First-principles data

Within LDA, SnSiGe2 (space group Cm) (-1% uniaxial strain along [100]) is found to have a unit-cell parameter a of 20.94 Å, a cell parameter along the b axis of 4.084 Å, a c-axis length of 7.086 Å, a mass per unit volume of 5.081 g cm⁻³, a nearest-neighbor distance averaged over all atoms of 2.437 Å and a shortest Sn–neighbor distance in the first coordination shell of 2.566 Å.

An atomically thin sheet of NbSeI2 was studied in AM05 (remark: doubtful), where its reciprocal of the direction-averaged inverse hole effective mass equals 5.334 m₀.

orthorhombic Zr3Ag3Zn2 intermetallic (space group Pmm2) (cell parameters taken from Zr3Ag3Hg2) was studied in PBEsol, where its nearest-neighbor distance averaged over all atoms equals 2.903 Å and its average distance from the Zn site to its 12 nearest neighbors equals 3.011 Å.

hexagonal V3Pb intermetallic (space group P63/mmc) (biaxial ε∥ = +1%, (0001) plane) was studied in PBEsol, where its atomic volume equals 16 Å^3/atom. Experimentally, unstrained V3Pb (Pm-3n) has a volume of 15.04 Å³/atom (diffraction).

Within r2SCAN+rVV10, trigonal ZrSn3Te8 (zirconium tin telluride) (space group P-3m1) is found to have a density of states within about 0.4 eV of the Fermi energy of 0.507 states/eV per atom.

hexagonal Be2YN2Cl (space group P-6m2) (biaxial ε∥ = +0.8%, (0001) plane) was studied in PBE, where its atomic volume equals 12 Å^3/atom.

RbNaCuBr4 (space group I-4m2) was studied in PBEsol, where its formation energy from the elements equals -1.0 eV/atom.

beta-NaS ((11-20) in-plane biaxial strain of +3%, no out-of-plane cell relaxation) was studied in SCAN (remark: doubtful), where its reciprocal of the direction-averaged inverse hole effective mass equals 1.075 m₀.

orthorhombic Pb3HfZr2S9 (lead hafnium zirconium sulfide) (space group Cmmm) was studied in PBEsol, where its electron effective mass equals 0.29 m₀.

orthorhombic Sc5In2N7 (scandium indium nitride) (space group Immm) (Immm ordering, 43% unlike pairs) was studied in PBEsol, where its atomic volume equals 12 Å^3/atom.

orthorhombic ordered Mg0.5Zn0.5O (space group Pmc21) was studied in LDA (remark: doubtful: it includes the strain energy of another functional's geometry), where its energy relative to the P3m1 ordering equals -1.361 meV/atom.

monoclinic ordered PdNiGe0.5Si1.5 (space group Pm) ((010) in-plane biaxial strain of +1.5%, no out-of-plane cell relaxation) was studied in LDA, where its density of states within about 0.2 eV of the Fermi energy equals 0.264 states/eV per atom, its strain energy per atom equals 6.925 meV/atom and its mean biaxial stress (tension positive) equals 5.336 GPa.

Within PBEsol, rhombohedral ScInO3 (scandium indium oxide) (space group R-3) is found to have an atomic volume of 12 Å^3/atom.

rhombohedral Ca2ZrSnO6 (calcium zirconium tin oxide) (space group R3m) was studied in MACE-MPA-0+D3(BJ) (machine-learned potential) (remark: without LO-TO splitting), where its highest-frequency Γ mode without LO–TO splitting equals 806 cm⁻¹.

Within PBE, trigonal ordered Sn0.25Si0.75 (space group P3m1) (cell parameters taken from GeSi3) is found to have a lowest zone-center optical phonon frequency (negative if imaginary) of 35.99 cm⁻¹.

tetragonal TiSnS4 (titanium tin sulfide) (space group I-4) was studied in PET-OMAD-S (machine-learned potential), where its elastic constant C44 equals 13.29 GPa.